Computed values

formula	symmetry	case	theory	remark	result	observed
Rh2ZrSn intermetallic	I4/mmm, #139	(100) slab	r2SCAN meta-GGA	-	surface energy per unit area 1.70 J/m^2	-
rubidium platinum iridium selenide (RbPt2IrSe6)	P-31m, #162	-	r²SCAN+rVV10	-	volumetric mass density 6.62 g/cm^3; E_hull (compound itself excluded from the hull) 0 meV/atom; atomization energy per atom 4.28 eV/atom	-
AlSbTe2Zn2	Cc, #9	-	HSE06 hybrid DFT	-	calculated direct gap E_g^dir 2.27 eV; calculated E_gap with SO coupling 2.01 eV	-
BeCa6La14O42Sn7	P1, #1	-	HSE06 hybrid DFT	-	calculated direct gap E_g^dir 5.64 eV; volumetric mass density 6.16 g/cm^3	-
BaAg2Au3 intermetallic	P6/mmm, #191	-	DFT-LDA	-	magnetic moment per atom 0.00 μ_B/atom	-
bismuth tungstate (Bi2WO6)	C2, #5	-	r2SCAN meta-GGA	-	formation enthalpy -1.83 eV/atom	Bi2WO6 (Pca21): formation enthalpy -1441 kJ/mol (oxide-melt solution calorimetry)
sodium iron germanide (NaFe4Ge2)	P42/mnm, #136	-	r2SCAN meta-GGA	-	shear modulus G 47 GPa; Young's modulus (Y) 119 GPa	-
titanium nitride (Ti9N10)	Cmmm, #65	(001) slab, slab: large	RPBE	-	RPBE ΔE_ads(*H) -0.67 eV	-
magnesium hafnium tungsten carbide (MgHf2WC4)	R3m, #160	-	r2SCAN meta-GGA	-	volumetric mass density 10.77 g/cm^3; E_hull (compound itself excluded from the hull) 279 meV/atom; atomization energy per atom 6.92 eV/atom; density of states at the Fermi level 0.21 per eV per atom	-
hafnium carbide (Hf2C)	R-3m, #166	-	r²SCAN+D4	-	shear modulus G 57 GPa; Young's modulus (Y) 151 GPa	-
GdBi16ScAs6Te18	P1	-	r²SCAN+rVV10	the magnetic order is undecided	magnetic moment per atom 0.17 μ_B/atom	-
Hg3CdSn4(BO3)8	R-3	-	r²SCAN+rVV10	-	V/N 10.8 Å3/atom	-
BrC2HfSc2	P63/mmc, #194	-	r2SCAN meta-GGA	-	volumetric mass density 6.73 g/cm^3; E_hull (compound itself excluded from the hull) -15 meV/atom; atomization energy per atom 6.34 eV/atom; density of states at the Fermi level 0.22 per eV per atom	-
beryllium aluminum nitride (Be3AlN3)	P-31m, #162	-	HSE06 hybrid DFT	-	calculated band gap 5.14 eV	-
NaRhIrP	Cmcm	-	GGA-PBEsol	-	formation enthalpy -0.31 eV/atom	-
Rh7Au5Be10	Amm2	-	r2SCAN meta-GGA	-	volumetric mass density 11.58 g/cm^3; E_hull (compound itself excluded from the hull) 9 meV/atom; atomization energy per atom 4.75 eV/atom; density of states at the Fermi level 0.23 per eV per atom	-
As3Cs3Li2Si	C2/m, #12	-	HSE06 hybrid DFT	-	calculated direct gap E_g^dir 1.99 eV; calculated E_gap with SO coupling 1.86 eV	-
calcium nickel iron oxide (Ca9Ni8FeO18)	C2/m, #12	neutral Ni monovacancy (V_Ni), Ni-rich	r²SCAN+U	-	E_f 1.65 eV	-
Ag4Br4Ge3H12I8P4Sn	P1, #1	-	HSE06 with spin-orbit coupling where it matters, at 300 K	-	m*_DOS,h (HSE06) 0.92 m_0	-
AlCu2K2Ni3O12	C2/m, #12	-	r2SCAN meta-GGA	-	volumetric mass density 3.79 g/cm^3; E_hull (compound itself excluded from the hull) 43 meV/atom; atomization energy per atom 4.34 eV/atom; density of states at the Fermi level 0.19 per eV per atom	-
O9Rh2Te3	P63/m, #176	-	r2SCAN meta-GGA	-	magnetic moment per atom 0.00 μ_B/atom	-
ZnGa2SnP4	I-42m	-	HSE06 hybrid DFT	-	formation enthalpy -0.39 eV/atom	-
C27Ca27PdSe8	P-6m2, #187	-	B3LYP	-	magnetic moment per atom 0.00 μ_B/atom	-
Al4CaO12Sr6Te	P4/mmm, #123	-	r2SCAN meta-GGA	-	magnetic moment per atom 0.00 μ_B/atom	-
NiAs-type IrSn(10-10)	-	-	r2SCAN meta-GGA	-	work function 4.50 eV	-
AlGe2Se6	C222	-	r²SCAN+rVV10	-	V/N 26.2 Å3/atom	-
BaClF4H6N3Zn3	P1, #1	-	r2SCAN meta-GGA	-	self-trapped hole (STH) binding energy 1.31 eV; position of the hole polaron level relative to the valence band edge 2.69 eV	-
scandium titanium nitride (Sc3Ti5N8)	R-3m, #166	-	r2SCAN meta-GGA	-	volumetric mass density 5.01 g/cm^3; E_hull (compound itself excluded from the hull) 8 meV/atom; atomization energy per atom 6.64 eV/atom; density of states at the Fermi level 0.36 per eV per atom	-
Co5CuKLi8O20Si5	Pc, #7	-	r²SCAN+U	-	formation enthalpy -2.32 eV/atom	-
As2S9	R32, #155	gap: G0W0	the Bethe-Salpeter equation (on r²SCAN's bands)	-	S_1 exciton binding energy (BSE) 0.926 eV; energy separation from S_1 to the first bright excitonic state 0.000 meV; splitting between the lowest singlet and the first non-dark singlet 0.000 meV; total oscillator strength density of the lowest-lying bright exciton 0.49 per nm³; lowest bright exciton oscillator strength for optimally polarised light 0.7 per nm³; singlet–triplet energy gap ΔE_ST 460.5 meV	-
Li2MgSiTe3Se	Cm	-	r²SCAN+rVV10	-	formation enthalpy -0.81 eV/atom	-
radium copper titanium sulfide (RaCu2TiS4)	Ama2, #40	-	r²SCAN+rVV10	-	calculated band gap 1.69 eV	-